Computed values

Task: estimate the HISS result for the neutral V_F defect in rhombohedral BaCoF₆ in R3̄m (32-atom supercell) (remark: doubtful).
Answer: calculated largest energy gap near the Fermi level 2.184 eV

Task: estimate the B1WC result for the Sn_Mg defect in rocksalt MgO (1 out of 16).
Answer: calculated largest energy gap near the Fermi level 3.410 eV and calculated energy separation between the highest filled and lowest empty states 3.410 eV
Measurements on undoped MgO (Fm-3m) find a band gap of 7.6 eV.

Q: What does HISS give for the neutral V_O defect (4-fold site) in rhombohedral BaNiSe₂O₈ in R3̄ (36-atom supercell)?
A: The calculated largest energy gap near the Fermi level is 5.241 eV, the calculated energy separation between the highest filled and lowest empty states is 5.241 eV, the total spin magnetic moment of the cell is 6 μ_B and the highest spin magnetic moment among all atomic sites is 1.802 μ_B.

Task: estimate the DD-RSH-CAM result for the Se_Ti defect in tetragonal SrTiO₃ (1 out of 8).
Answer: calculated largest energy gap near the Fermi level 2.830 eV and calculated energy separation between the highest filled and lowest empty states 2.830 eV
Measurements on SrTiO3 (perovskite, I4/mcm) find a band gap of 3.25 eV (single crystal, 8 K, time-gated photoluminescence).

Task: estimate the DFT-HSE06 result for the Cd_Tl defect in rhombohedral KTlI₂ in R3̄m (1 out of 7).
Answer: calculated largest energy gap near the Fermi level 1.647 eV, calculated energy separation between the highest filled and lowest empty states 0.995 eV and total spin magnetic moment of the cell 1 μ_B

Q: What does RS-DDH give for orthorhombic LiSc₂NbN₄ in Fmm2?
A: The calculated largest energy gap near the Fermi level is 1.472 eV and the calculated energy separation between the highest filled and lowest empty states is 1.472 eV.

Task: estimate the DFT-HSE06 result for rhombohedral SrAl₂As₂ in R3̄m.
Answer: calculated largest energy gap near the Fermi level 0.616 eV and calculated energy separation between the highest filled and lowest empty states 0.616 eV

Task: estimate the DFT-HSE06 result for Li substituting for K in KNaNb2O6 in Pm (1 in 4).
Answer: calculated largest energy gap near the Fermi level 3.129 eV and calculated energy separation between the highest filled and lowest empty states 3.129 eV